MgBaTe2 (I-42d); r2SCAN+rVV10; formation energy -1.5 eV per atom
La2Ba2GeSe3 (Pmma); r2SCAN+rVV10; shear modulus 30 GPa; Young's modulus 75 GPa
AuCoTa2(001) slab (P4/nmm); r2SCAN; surface energy 1.1 J/m²
Ir2CsGe2 (I4/mmm); r2SCAN; density 8.79 g/cm³; energy above competing phases 22 meV/atom; cohesive energy 4.85 eV/atom; states at Fermi level 0.54 per eV per atom
PdSbO4 (P2_1/c); r2SCAN; magnetic moment 0.0 μB per atom
Sb3O4F7 (P2_1/m); r2SCAN+rVV10; formation energy -2.0 eV per atom
W2ScTlO8 (C2/c); HSE06; calculated least direct gap 3.54 eV; calculated band gap with spin-orbit coupling 3.41 eV
In4SrBa3O10 (P4_2/mmc); r2SCAN; formation energy -2.3 eV per atom
lead uranate (Pbcm); HSE06+D3; magnetic moment 0.0 μB per atom
CsSi3BP4(001) slab (P1); r2SCAN+rVV10; semilocal electron affinity -0.11 eV; semilocal ionisation energy 1.51 eV
Hf2ScLi7N6 (P-31m); r2SCAN; density 5.95 g/cm³; energy above competing phases 54 meV/atom; cohesive energy 4.73 eV/atom
MoLiO3 (P-1); r2SCAN+rVV10; bulk modulus 98 GPa
CuNi2CoTe8 (P-3m1); r2SCAN+rVV10; density 7.70 g/cm³; energy above competing phases 23 meV/atom; cohesive energy 3.41 eV/atom; states at Fermi level 0.44 per eV per atom
RuLa2 (Pnma); r2SCAN; shear modulus 18 GPa; Young's modulus 47 GPa
Sn7Ga31MoSb16AsTe8 (Cm); r2SCAN+rVV10; formation energy -0.2 eV per atom
La13Cs11N2Se18S5 (Pm); r2SCAN; shear modulus 19 GPa; Young's modulus 47 GPa
Mo11N16 (R-3m); r2SCAN (remark: the magnetic order is undecided); largest atomic moment 0.41 μB; magnetisation 0.00 T; size of the spin polarisation at Fermi level 0.00 %; lead of parallel spins over the best other order -3 meV per magnetic atom
FeAl (P4/mmm), (101) surface; r2SCAN; surface energy 1.8 J/m²
GaInS3 (P31c); HSE06; calculated least direct gap 2.00 eV; vs observed: GaInS3 (P61): band gap 2.73 eV (imaging spectroscopic ellipsometry)
ZnBeAlPN4 (I-4); r2SCAN; calculated gap's slope with the logarithm of the volume 0.14 eV; gap's slope with pressure -0.7 meV per GPa; calculated least direct gap's slope with the logarithm of the volume 0.37 eV
Ti5Zn2N4 (P-3m1); r2SCAN; magnetic moment 0.0 μB per atom
AgBi8Sc7(BO3)16 (P-1); r2SCANh; formation energy -2.5 eV per atom
NH4Mo7S14·3NH3 (P3); r2SCAN+rVV10; magnetic moment 0.0 μB per atom
NiWTi2(221) slab (Fm-3m), NM calculation; r2SCAN; surface energy 2.7 J/m²
Co8TaSe18 (R-3m); r2SCAN+rVV10; formation energy -0.4 eV per atom
honeycomb-ordered Ni2Na3SbO6; r2SCAN+U, with faces that a learned potential relaxed and DFT didn't; formation energy of a 5 nm particle, from slabs that a learned potential relaxed and DFT didn't -1.631 eV per atom
Nb6O (C2/m), (20-1) surface; PBEsol; work function 3.9 eV
MoTeSe (Pnnm); r2SCAN; formation energy -0.5 eV per atom
NaGaSe2 (I4/mcm); r2SCAN; density 4.49 g/cm³; energy above competing phases 21 meV/atom; cohesive energy 3.24 eV/atom
ZrY2O4F2 (P-3m1); r2SCAN+rVV10; calculated band gap 4.7 eV
InHf2ScN (P4/mmm); r2SCAN; shear modulus 44 GPa; Young's modulus 119 GPa
In2ScO2 (R-3m); r2SCAN; shear modulus 29 GPa; Young's modulus 75 GPa